DFT results

antiperovskite La3InO (space group Pm-3m) / r2SCAN meta-GGA / formation enthalpy -1.63 eV per atom
Co₃PtN (space group Pm3̄m, cubic), -1% (001) biaxial strain / HSE06 hybrid DFT / frequency of the lowest Γ-point optical mode (negative values denote imaginary frequencies) 139.7 cm⁻¹
GaSF (space group R3m, rhombohedral), at p = 6 GPa / rVV10 / volume per atom 17.3 Å³ per atom
CsBaSrO₆I (space group R3, rhombohedral) / optB86b-vdW (remark: doubtful: it includes the strain energy of another functional's geometry) / energy of mixing ΔE_mix (reference states: CsSr₂O₆I and CsBa₂O₆I, both in space group R3) -0.331 meV/atom
K₂AuH (space group R3̄m, rhombohedral) / r2SCAN meta-GGA / directional harmonic mean hole mass ⟨1/mh*⟩⁻¹ 1.792 m0
VCu₂ (space group P6/mmm, hexagonal) / MS2 (remark: doubtful: it includes the strain energy of another functional's geometry) / formation enthalpy 0.06 eV per atom
ZnLa₂ (space group P4/mmm, tetragonal) / DFT (PBEsol) / compression modulus 37 GPa
Mn2FeAl3 (space group P4/mmm) / optB86b-vdW / net spin moment 0.69 μB per atom
Cs₄BaSr₃Bi₄ (space group I4̄2m, tetragonal), +0.8% (001) biaxial strain / HSE06 hybrid DFT / volume per atom 52.5 Å³ per atom
D019 Fe3Sn (space group P63/mmc), +2.4% biaxial strain in the (0001) plane / DFT (PBEsol) / DOS within ~0.2 eV of EF 0.631 states/eV per atom / DOS spin polarization near EF 4.50 % / maximum site-projected spin moment 2.310 μ_B / strain-induced change in total energy 9.459 meV/atom / average in-plane stress (σxx + σyy)/2 (tensile > 0) 4.434 GPa; vs observed: unstrained Fe3Sn (P63/mmc): ordered moment 2.2 μB (for Fe, saturation magnetisation)
NaTlS3 (space group Cm) / r2SCAN meta-GGA / volume per atom 26.2 Å³ per atom
SrCaSn₂O₆ (space group Imm2, orthorhombic) / TASK (remark: doubtful) / directional harmonic mean hole mass ⟨1/mh*⟩⁻¹ 2.070 m0
Cs₄H₄TeSSe₂ (space group Cm, monoclinic) / HSE06 hybrid DFT (remark: doubtful: it relaxed to a cell whose proportions differ from the given one's by over 8%) / calculated bandgap energy 3.59 eV
SrSi2 (space group P63mc) / PET-MAD-S 1.6 (machine-learned potential) (remark: without LO-TO splitting) / ω_max(Γ) 408 cm⁻¹
HgMg₃SeTe₃ (space group P3m1, trigonal) / r2SCAN meta-GGA / volume per atom 32.3 Å³ per atom
InGa₂Sb₃ (space group Cmc2₁, orthorhombic) / HSE06 hybrid DFT / calculated bandgap energy 0.49 eV
BaIrNiCu (space group R3m, rhombohedral) / MACE-MPA-0 (machine-learned potential) / polycrystalline shear modulus in the Voigt-Reuss-Hill approximation 31.18 GPa / isotropic Young's modulus in the Voigt–Reuss–Hill (VRH) scheme 82.52 GPa / elastic constant C11 194.1 GPa / elastic constant C12 83.29 GPa / elastic constant C13 21.36 GPa / elastic constant C33 111.5 GPa
VIrGa (space group P6̄2m, hexagonal) / r2SCAN meta-GGA / lattice constant a 7.204 Å / c lattice constant 2.796 Å / density 12.40 g/cm3 / average nearest-neighbor distance 2.572 Å
TiTaGaC (space group P3̄m1, trigonal), -1.5% (0001) biaxial strain / HSE06 hybrid DFT / DOS within ~0.2 eV of EF 0.216 states/eV per atom / strain-induced change in total energy 8.169 meV/atom / average in-plane stress (σxx + σyy)/2 (tensile > 0) -6.617 GPa
SrPb₂SnTe₄ (space group P2/m, monoclinic) / HSE06 hybrid DFT (remark: doubtful) / electron effective mass 0.14 m0
CaAu₂GeS₂Se₂ (space group C2, monoclinic) / MACE-MPA-0 (machine-learned potential) / formation enthalpy -0.64 eV per atom
LaMg (space group Cmcm) / MACE-MPA-0 (machine-learned potential) (remark: doubtful: it relaxed to a cell whose proportions differ from the given one's by over 8%) / volume per atom 32.2 Å³ per atom; vs observed: LaMg (Pm-3m): volume 31.29 Å³/atom (diffraction)
LaYTa₂O₈ (space group P2, monoclinic), -1.2% (001) biaxial strain / r2SCAN meta-GGA / longest Ta bond length in the first coordination shell 2.239 Å / lattice strain Δd/d0 of the (001) planes 0.916 %
Sn3PtS6Se2 (space group P3m1), +2.4% uniaxial strain along [11-20] / rVV10 / volume per atom 23.7 Å³ per atom